| Formula | Space group | Case | Theory | Result | experimental value |
|---|---|---|---|---|---|
| Ga7InSe5S3 | P3m1, No. 156 | (0001) in-plane biaxial strain of -4.5% | HSE06+D3 | lattice constant a 3.561 Å; lattice constant c 33.21 Å; density 4.981 g/cm³; mean distance to the nearest neighbour 2.389 Å; shortest distance from Ga to its first shell of neighbours 2.322 Å; longest distance from Ga to its first shell of neighbours 2.611 Å | - |
| lanthanum yttrium antimonide (La5YSb6) | C2/m, No. 12 | - | DFT (r2SCAN) | lattice constant a 7.966 Å; lattice constant b 13.80 Å; lattice constant c 7.967 Å; density 6.091 g/cm³; mean distance to the nearest neighbour 3.215 Å; β of the conventional cell 109.5 ° | - |
| niobium germanide (NbGe2) | I4/mmm, No. 139 | (001) in-plane biaxial strain of +0.75% | DFT (r2SCAN) | lattice constant a 3.412 Å; lattice constant c 8.479 Å; density 8.012 g/cm³; mean distance to the nearest neighbour 2.773 Å; shortest distance from Ge to its first shell of neighbours 2.769 Å; longest distance from Ge to its first shell of neighbours 2.855 Å | unstrained NbGe2 (CrSi2 type, P6222): density 8.2 g/cm³ (x-ray density) |
| Sn2PSe2 | R-3m, No. 166 | ε_[11-20] = +0.8%, uniaxial | r²SCAN+D3(BJ) | lattice constant a 3.870 Å; lattice constant c 28.03 Å; density 5.814 g/cm³; mean distance to the nearest neighbour 2.718 Å; shortest distance from Sn to its first shell of neighbours 2.709 Å; longest distance from Sn to its first shell of neighbours 2.765 Å | - |
| tungsten aluminum oxide (WAlO4) | C2/m, No. 12 | (100) in-plane biaxial strain of +3% | hybrid DFT (HSE06) | lattice constant a 8.846 Å; lattice constant b 5.886 Å; lattice constant c 4.693 Å; density 7.476 g/cm³; mean distance to the nearest neighbour 1.910 Å; shortest distance from W to its first shell of neighbours 1.909 Å | WAlO4 (C2/m): a = 9.069, b = 5.705, c = 4.541 Å (X-ray diffraction, on the paper's own axes); unstrained WAlO4 (C2/m): density 7.69 g/cm³ (single crystal) |
| strontium calcium oxide (SrCaO2) | R-3m, No. 166 | (0001) in-plane biaxial strain of -2% | hybrid DFT (HSE06) | lattice constant a 3.455 Å; lattice constant c 17.51 Å; density 4.395 g/cm³; mean distance to the nearest neighbour 2.448 Å; shortest distance from Sr to its first shell of neighbours 2.521 Å; longest distance from Sr to its first shell of neighbours 2.521 Å | - |
| intermetallic WAu | Pm-3m, No. 221 | - | DFT (PBEsol) | lattice constant a 3.198 Å; density 19.33 g/cm³; mean distance to the nearest neighbour 2.770 Å | - |
| intermetallic Co9ZnGa2 | P4/mmm, No. 123 | - | DFT (PBEsol) | lattice constant a 3.535 Å; lattice constant c 10.59 Å; density 9.227 g/cm³; mean distance to the nearest neighbour 2.493 Å; shortest distance from Zn to its first shell of neighbours 2.491 Å; longest distance from Zn to its first shell of neighbours 2.500 Å | - |
| C10H4Br2N4S4 | P21/c, No. 14 | pressurized to 4 GPa | r²SCAN+D3(BJ) | lattice constant a 10.74 Å; lattice constant b 6.113 Å; lattice constant c 9.839 Å; density 2.578 g/cm³; mean distance to the nearest neighbour 1.343 Å; shortest distance from H to its first shell of neighbours 1.074 Å | C10H4Br2N4S4 (P21/c): a = 11.234, b = 6.05, c = 11.38 Å (single crystal, 296 K, single-crystal X-ray diffraction, on the paper's own axes) |
| intermetallic Mn2Ni3 | R-3m, No. 166 | - | DFT (PBEsol) | lattice constant a 2.439 Å; lattice constant c 30.01 Å; density 9.211 g/cm³; mean distance to the nearest neighbour 2.417 Å; shortest distance from Mn to its first shell of neighbours 2.383 Å; longest distance from Mn to its first shell of neighbours 2.461 Å | - |
| copper tungsten sulfide (CuWS4) | P2/c, No. 13 | pressurized to 6 GPa | DFT (r2SCAN) | lattice constant a 5.103 Å; lattice constant b 6.815 Å; lattice constant c 5.833 Å; density 6.152 g/cm³; mean distance to the nearest neighbour 2.290 Å; shortest distance from Cu to its first shell of neighbours 2.296 Å | - |
| vanadium nickel selenide (VNi3Se4) | P-42m, No. 111 | (001) in-plane biaxial strain of +1% | DFT (r2SCAN) | lattice constant a 5.364 Å; lattice constant c 5.400 Å; density 5.803 g/cm³; mean distance to the nearest neighbour 2.345 Å; shortest distance from Se to its first shell of neighbours 2.341 Å; longest distance from Se to its first shell of neighbours 2.370 Å | - |
| Bi2OS2 | P4/nmm, No. 129 | - | HSE06+D3 | lattice constant a 3.930 Å; lattice constant c 13.97 Å; density 7.668 g/cm³; mean distance to the nearest neighbour 2.488 Å; shortest distance from O to its first shell of neighbours 2.327 Å; longest distance from O to its first shell of neighbours 2.327 Å | a = 3.961, c = 13.802 Å (tetragonal layered, CeOBiS2 type, 300 K, synchrotron powder XRD) |
| AlIn4AsSb4 | R3m, No. 160 | - | DFT (r2SCAN) | lattice constant a 4.524 Å; lattice constant c 55.27 Å; density 5.330 g/cm³; mean distance to the nearest neighbour 2.719 Å; shortest distance from As to its first shell of neighbours 2.459 Å; longest distance from As to its first shell of neighbours 2.729 Å | - |
| K2CdSiTe4 | Fmm2 | +0.75% biaxial strain in the (010) plane | hybrid DFT (HSE06) | lattice constant a 12.32 Å; lattice constant b 12.28 Å; lattice constant c 21.68 Å; density 4.430 g/cm³; mean distance to the nearest neighbour 2.861 Å; shortest distance from K to its first shell of neighbours 3.561 Å | - |
| SnCa6SiO2 | P4/mmm, No. 123 | (110) in-plane biaxial strain of +2.4% | DFT (r2SCAN) | lattice constant a 6.788 Å; lattice constant c 4.877 Å; density 3.100 g/cm³; mean distance to the nearest neighbour 2.592 Å; shortest distance from Si to its first shell of neighbours 3.327 Å; longest distance from Si to its first shell of neighbours 3.473 Å | - |